Within r²SCAN, hexagonal Zr9Nb (P-6m2, hexagonal) (at 10 GPa) is found to have a lattice constant a of 3.110 Å, a lattice constant c of 25.06 Å, a density of 7.231 g/cm³, a mean distance to the nearest neighbour of 3.070 Å and a mean distance from the Zr site to its 12 nearest neighbours of 3.101 Å.
Within GGA-PBE, rhombohedral W4Mn (R-3m, rhombohedral) (at 4.5 GPa) is found to have a lattice constant a of 2.772 Å, a lattice constant c of 34.27 Å, a density of 17.26 g/cm³, a mean distance to the nearest neighbour of 2.675 Å and a mean distance from the W site to its 12 nearest neighbours of 2.804 Å.
orthorhombic Ni4HfZrSi4 (Cmmm, orthorhombic) (under uniaxial strain of -0.5% in the [010] direction) was studied in GGA-PBEsol, where its lattice constant a equals 5.276 Å, its lattice constant b equals 9.565 Å, its lattice constant c equals 5.274 Å, its density equals 7.696 g/cm³, its mean distance to the nearest neighbour equals 2.367 Å and its shortest distance from Zr to its first shell of neighbours equals 2.876 Å.
monoclinic BiMnMoO6 (C2, monoclinic) was studied in PBE+U, where its lattice constant a equals 16.40 Å, its lattice constant b equals 5.509 Å, its lattice constant c equals 5.554 Å and its β of the conventional cell equals 96.20 °.
Within GGA-PBEsol, orthorhombic molybdenum digermanide (-3% (001) biaxial strain) is found to have a lattice constant a of 6.133 Å, a lattice constant b of 3.332 Å, a lattice constant c of 8.700 Å, a density of 9.013 g/cm³, a mean distance to the nearest neighbour of 2.545 Å and a shortest distance from Mo to its first shell of neighbours of 2.572 Å. In experiments on MoGe2 (Pnma), a = 6.343, b = 3.451, c = 8.582 Å (diffraction, on the paper's own axes). In experiments on unstrained MoGe2 (β, MoSi2 type, I4/mmm), the density is 8.91 g/cm³ (calculated from X-ray cell).
Within GGA-PBE, MnCoB3 (Cmcm) is found to have a lattice constant a of 2.943 Å, a lattice constant b of 17.48 Å and a lattice constant c of 2.973 Å.
Within PBE+D3(BJ), rhombohedral Bi2TeI (R-3m, rhombohedral) (-3.6% (0001) biaxial strain) is found to have a lattice constant a of 4.237 Å, a lattice constant c of 54.91 Å, a density of 7.849 g/cm³, a mean distance to the nearest neighbour of 3.080 Å, a shortest distance from Bi to its first shell of neighbours of 3.011 Å and a longest distance from Bi to its first shell of neighbours of 3.258 Å. In the lab, unstrained Bi2TeI (R-3m) shows a = 4.38 Å (XRD).
Within GGA-PBEsol, tetragonal Sr2HfTiO6 (P4/mmm, tetragonal) (at 6 GPa) is found to have a lattice constant a of 5.586 Å, a lattice constant c of 3.981 Å, a density of 6.652 g/cm³ and a mean distance to the nearest neighbour of 2.115 Å.
tetragonal CoGa3 (P4_2/mnm, tetragonal) was studied in GGA-PBE, where its lattice constant a equals 6.274 Å, its lattice constant c equals 6.486 Å, its density equals 6.975 g/cm³ and its mean distance to the nearest neighbour equals 2.379 Å. When CoGa3 (P42/mnm) is measured, a = 6.23, c = 6.431 Å.
rhombohedral Rb2Mn3PdO6 (R3m, rhombohedral) was studied in PBE+U, where its lattice constant a equals 6.372 Å and its lattice constant c equals 19.13 Å.
Within GGA-PBE, orthorhombic Au4PbGeP4 (Amm2, orthorhombic) (+0.75% (010) biaxial strain) is found to have a lattice constant a of 11.30 Å, a lattice constant b of 3.237 Å, a lattice constant c of 11.55 Å, a density of 9.364 g/cm³, a mean distance to the nearest neighbour of 2.389 Å and a shortest distance from P to its first shell of neighbours of 2.208 Å.
monoclinic cuprous chromite (C2/m, monoclinic) (+1% (001) biaxial strain) was studied in GGA-PBEsol, where its lattice constant a equals 4.980 Å, its lattice constant b equals 2.988 Å, its lattice constant c equals 5.934 Å, its density equals 5.756 g/cm³, its mean distance to the nearest neighbour equals 1.871 Å and its shortest distance from Cr to its first shell of neighbours equals 1.976 Å.
theta-alumina (C2/m, monoclinic) (at 10 GPa) was studied in GGA-PBEsol, where its lattice constant a equals 11.56 Å, its lattice constant b equals 2.889 Å, its lattice constant c equals 5.606 Å, its density equals 3.733 g/cm³, its mean distance to the nearest neighbour equals 1.776 Å and its shortest distance from O to its first shell of neighbours equals 1.752 Å. In the lab, Al2O3 (C2/m) shows a = 11.86, c = 5.63 Å (powder, X-ray diffraction, on the paper's own axes). In the lab, Al2O3 (θ, C2/m) at ambient pressure shows a density of 3.56 g/cm³ (293 K).
trigonal Mg2Co2Ta2O9 (P-3c1, trigonal) was studied in PBE+U, where its lattice constant a equals 5.216 Å and its lattice constant c equals 14.16 Å.
Within GGA-PBEsol, Ta3W2C5 (C2/m) is found to have a lattice constant a of 10.34 Å, a lattice constant b of 3.109 Å, a lattice constant c of 7.619 Å, a density of 15.10 g/cm³, a mean distance to the nearest neighbour of 2.177 Å and a β of the conventional cell of 119.4 °.
β-Zr2N2S was studied in GGA-PBEsol, where its lattice constant a equals 3.594 Å, its lattice constant c equals 12.71 Å, its density equals 5.663 g/cm³ and its mean distance to the nearest neighbour equals 2.256 Å. As measured, Zr2N2S (P63/mmc) has a = 3.602, c = 12.817 Å (powder, diffraction).
beta-silicon nitride (under uniaxial strain of +3% in the [0001] direction) was studied in GGA-PBEsol, where its lattice constant a equals 7.583 Å, its lattice constant c equals 2.998 Å, its density equals 3.120 g/cm³, its mean distance to the nearest neighbour equals 1.737 Å, its shortest distance from Si to its first shell of neighbours equals 1.733 Å and its longest distance from Si to its first shell of neighbours equals 1.762 Å. Measurements on unstrained Si3N4 (β, P63/m) find a = 7.607, c = 2.91 Å (ceramic, sintered with BeO addition, X-ray diffraction) and a density of 3.2 g/cm³ (whisker).
orthorhombic PtPdSi2 (Pmn2_1, orthorhombic) (under uniaxial strain of +2.4% in the [100] direction) was studied in GGA-PBEsol, where its lattice constant a equals 3.619 Å, its lattice constant b equals 5.511 Å, its lattice constant c equals 5.928 Å, its density equals 10.05 g/cm³, its mean distance to the nearest neighbour equals 2.420 Å and its shortest distance from Pd to its first shell of neighbours equals 2.410 Å.
rhombohedral Zr4MoC5 (R-3m, rhombohedral) (under uniaxial strain of +0.8% in the [0001] direction) was studied in r²SCAN, where its lattice constant a equals 3.272 Å, its lattice constant c equals 40.45 Å, its density equals 6.918 g/cm³, its mean distance to the nearest neighbour equals 2.308 Å, its shortest distance from Mo to its first shell of neighbours equals 2.241 Å and its longest distance from Mo to its first shell of neighbours equals 2.241 Å.
Within GGA-PBEsol, trigonal GeSi2C2Sn (P3m1, trigonal) is found to have a lattice constant a of 3.489 Å, a lattice constant c of 8.763 Å, a density of 4.881 g/cm³ and a mean distance to the nearest neighbour of 1.995 Å.
Within GGA-PBEsol, rhombohedral antimony arsenide (R3m, rhombohedral) is found to have a lattice constant a of 4.057 Å, a lattice constant c of 10.57 Å, a density of 6.501 g/cm³ and a mean distance to the nearest neighbour of 2.737 Å. In the lab, SbAs (R3m) shows a = 4.066, c = 10.889 Å (single crystal, 295 K, single-crystal X-ray diffraction). In the lab, SbAs (allemontite, R-3m) shows a density of 6 g/cm³.
Within r²SCAN, monoclinic NbTi3O8 (C2/m, monoclinic) (+1.2% (100) biaxial strain) is found to have a lattice constant a of 9.187 Å, a lattice constant b of 6.043 Å, a lattice constant c of 4.720 Å, a density of 4.620 g/cm³, a mean distance to the nearest neighbour of 1.985 Å and a shortest distance from Nb to its first shell of neighbours of 1.999 Å.
monoclinic ordered GeSe0.5Te0.5 (Cm, monoclinic) (under uniaxial strain of +0.75% in the [010] direction) was studied in r²SCAN, where its lattice constant a equals 13.59 Å, its lattice constant b equals 4.090 Å, its lattice constant c equals 11.97 Å, its density equals 5.602 g/cm³, its mean distance to the nearest neighbour equals 2.663 Å and its shortest distance from Te to its first shell of neighbours equals 2.782 Å.
Within GGA-PBE, monoclinic InGa2AlO6 (Cm, monoclinic) (-1% (010) biaxial strain) is found to have a lattice constant a of 12.61 Å, a lattice constant b of 3.158 Å, a lattice constant c of 5.902 Å, a density of 5.464 g/cm³, a mean distance to the nearest neighbour of 1.867 Å and a shortest distance from Al to its first shell of neighbours of 1.763 Å.